formula; space group; system; functional; remark; calculated Eg^dir [eV]; experimental value
CaAlSiN3 (CASN); No. 9; -; PBE; -; 3.42; CaAlSiN3 (orthorhombic, Cmc21): band gap = 4.91 eV
alpha-copper(I) azide; -; -; B3LYP; -; 4.05; band gap = 4.17 eV
chalcopyrite silver thiogallate; -; structure from r2SCAN relaxation; r²SCANh; -; 2.22; band gap = 2.7 eV (77 K, photoluminescence excitation)
1:2 ordered perovskite barium magnesium niobate; -; -; PBE; -; 3.02; -
MgCr2O4 (magnesium chromite); No. 227; -; r²SCANh; -; 4.20; MgCr2O4 (Fd-3m): band gap = 2.98 eV (nanostructure)
Cs1 O6 Sc1 Se2; No. 62; -; r²SCAN0; -; 6.99; optical gap = 5.2 eV (298 K, UV-vis diffuse reflectance)
Ba2 Bi1 In1 Se5; No. 36; -; HSEsol; -; 2.09; -
Ba3MgTa2O9; P-3m1; on the r2SCAN structure; LC-ωPBE; -; 10.48; -
Fe2B2O5 (iron pyroborate); No. 2; DFT+U geometry obtained with the r2SCAN functional; HSE06; -; 3.62; band gap = 3.6 eV (absorption edge from diffuse reflectance)
Ge1 Te4 Zr1; No. 36; structure relaxed with r2SCAN+rVV10; HSE06; -; 0.86; -
alpha-beryllium sulfate; -; -; r²SCAN; -; 8.10; -
Ba3 P4 S16 Tb2; No. 60; structure from r2SCAN relaxation; HISS; 4f levels left out; 3.85; -
columbite-type calcium metaniobate; -; structure from r2SCAN relaxation; evGW0; -; 6.20; -
tetragonal rutile tin dioxide; -; -; vdW-DF2; -; 0.19; band gap = 3.8 eV (rutile, powder, UV-vis-NIR diffuse reflectance)
alpha-copper(I) thiocyanate; -; structure from r2SCAN relaxation; mBJ; -; 2.84; CuSCN (rhombohedral beta-CuSCN, R3m): smallest direct gap = 3.84 eV (film, UV-vis absorption)
BaMn2As2 (barium manganese arsenide); No. 139; structure from r2SCAN relaxation; LC-ωPBE; -; 5.42; -
marokite (CaMn2O4); -; -; r²SCANh; -; 3.13; -
Se5 Sn1 Sr2; No. 18; structure relaxed with r2SCAN+rVV10; r²SCANh; -; 1.88; -
A-type praseodymium(III) oxide; No. 164; structure from r2SCAN relaxation; DD-RSH-CAM; 4f levels left out; 6.67; -
LiH; Fm-3m; on the r2SCAN structure; DD-r²SCANH; -; 5.13; -
O18 Pb2 Se5 V3; No. 62; DFT+U geometry obtained with the r2SCAN functional; LC-ωPBE; -; 9.59; -
Ga2 Ge1 S6 Sn1; No. 43; structure relaxed with r2SCAN+rVV10; LC-ωPBE; -; 6.95; -
perovskite praseodymium scandate; -; structure from r2SCAN relaxation; G0W0@PBE; 4f levels left out; 6.65; band gap = 4.74 eV
grossular garnet Ca3Al2Si3O12; -; -; revPBE; -; 4.98; -
SrGa2S4 (strontium thiogallate); No. 70; -; PBE0; -; 4.73; -
B1 Bi3 O9 Te1; No. 173; -; HSE06; -; 4.23; -
defect chalcopyrite mercury indium selenide; -; structure relaxed with r2SCAN+rVV10; G0W0@r²SCAN, plus r²SCAN's shift by spin-orbit coupling; -; 1.52; band gap = 1.45 eV
Bi2 Ga4 O9; No. 55; -; r²SCANh; -; 4.23; band gap = 2.75 eV (powder)
YVO4; I41/amd; on the r2SCAN structure; PBE0; -; 5.26; band gap = 3.5 eV
La2O2Te (lanthanum oxytelluride); No. 139; -; rVV10; -; 2.11; -
rock-salt CaS; Fm-3m; -; BEEF-vdW; -; 3.39; smallest direct gap = 5.34 eV
beta-Ga2Se3; Cc; on the r2SCAN structure; mTASK; -; 2.55; band gap = 1.98 eV (β, 300 K, electrical)